DFT results

formula, space group, system, theory, remark, result, measured
KHg2F5, Immm, -, DSH, -, theoretical smallest direct gap 5.934 eV, -
corundum-type In₂O₃, "R-3c, rhombohedral", shear strain of +1.5% between the [0001] and [1-100] directions, PBEsol, -, theoretical smallest direct gap 1.139 eV, "unstrained In2O3 (cubic bixbyite, Ia-3): band gap 2.7 eV (single crystal, photoemission)"
CsCl-type CoFe, -, [001] axis strained uniaxially by +0.8%, PBEsol, -, density of states within about 0.2 eV of the Fermi level 0.826 states/eV per atom; mean Fermi velocity 3.610 10⁵ m/s; spin polarisation near the Fermi level -62.21 %; largest spin moment on one atom 2.716 μB; magnetocrystalline anisotropy (positive for an easy axis) 0.009 meV/atom; magnetocrystalline anisotropy per volume (positive for an easy axis) 0.135 MJ/m³, "unstrained Fe0.5Co0.5 (alloy): magnetic anisotropy constant -0.0068 MJ/m³ (293 K, K1; composition in %); unstrained CoFe (Pm-3m): ordered moment 2.9 μB (for Fe, ordered alloy, neutron diffraction and magnetometer)"
YPd₂Al₃, "P6/mmm, hexagonal", -, PBEsol, without LO-TO splitting, highest zone-center phonon 462 cm-1, -
CClF₃, "Cmc2₁, orthorhombic", -, HSE06+D3, -, theoretical band gap 8.69 eV, -
AgOF, "C2/m, monoclinic", -, BEEF-vdW, doubtful: it includes the strain energy of another functional's geometry, formation energy -0.64 eV/atom, -
Sc3AsOS2, C2/m, -, MACE-MPA-0 (machine-learned potential), -, volume 19.4 Å³/atom, -
MgSnBr₆, "R-3, rhombohedral", -, SevenNet-0 (machine-learned potential), -, elastic constant C44 12.68 GPa; Poisson's ratio (Hill average) 0.247; longitudinal speed of sound in a polycrystal 2.869 km/s; transverse speed of sound in a polycrystal 1.661 km/s; elastic Debye temperature 175.1 K, -
In₆S₇, "P2₁/m, monoclinic", "(001) biaxial strain, ε = +0.75%", r2SCAN, -, theoretical smallest direct gap 0.519 eV, "unstrained In6S7 (P21/m): band gap 0.64 eV (single crystal, electrical conductivity and Hall coefficient against temperature)"
CuGaSiTe₄, "I-4, tetragonal", -, rSCAN, -, electron effective mass 0.39 m_e, -
RbOsF6, R-3m, -, PBEsol0, -, theoretical band gap 4.23 eV, -
VRuCoGa, "F-43m, cubic", -, SevenNet-l3i5 (machine-learned potential), -, shear modulus (Hill average) 24.18 GPa; Young's modulus (Hill average) 69.93 GPa; elastic constant C11 222.4 GPa; elastic constant C12 212.1 GPa; elastic constant C44 58.13 GPa; Poisson's ratio (Hill average) 0.446, -
Sc₈AsP₅Te₂, "Immm, orthorhombic", -, PBEsol, -, density of states within about 0.4 eV of the Fermi level 0.282 states/eV per atom, -
Ba4Co, Pm-3m, -, r2SCAN, -, bulk modulus 11 GPa, -
Ir₄Sb₄TeS₃, "R3, rhombohedral", -, HSE06, -, theoretical band gap 1.81 eV, -
MgZrCo2, Fm-3m, +1.5% biaxial strain in the (110) plane, EAM (force field), -, volume 16.3 Å³/atom, -
MgCN₂, "R-3m, rhombohedral", [0001] axis strained uniaxially by -2%, evGW0@r2SCAN, -, theoretical band gap 6.61 eV, -
Sc₂NiAl₃, "R-3m, rhombohedral", -, HSE06, without LO-TO splitting, highest zone-center phonon 444 cm-1, -
CdP2, Pna21, -1% biaxial strain in the (100) plane, optB88-vdW, -, hole mass (harmonic mean over directions) 0.520 m_e, -
CePtSi, P63/mmc, on the lattice of CeNiSi, r2SCAN, -, mean distance to the nearest neighbour 2.587 Å; mean distance from the Pt site to its 3 nearest neighbours 2.357 Å, -
trigonal FeGa₂S₄, -, AFM stacking of FM (0001) layers, SOGGA11, -, magnetic moment 0.00 μB/atom, -
Pb₇SSe₅Te, "R3m, rhombohedral", [0001] axis strained uniaxially by +1.5%, r2SCAN, -, lattice constant a 4.362 Å; lattice constant c 76.27 Å; density 7.947 g/cm³; mean distance to the nearest neighbour 3.088 Å; shortest distance from Se to its first shell of neighbours 3.090 Å; longest distance from Se to its first shell of neighbours 3.101 Å, -
Ba₂N₆BrF, "Pm, monoclinic", -, PET-MAD-S 1.6 (machine-learned potential), -, lowest optical phonon at the zone centre (negative if imaginary) 50.56 cm⁻¹, -
O2BrF, Cc, at 3 GPa, rev-vdW-DF2, -, volume 14.0 Å³/atom, -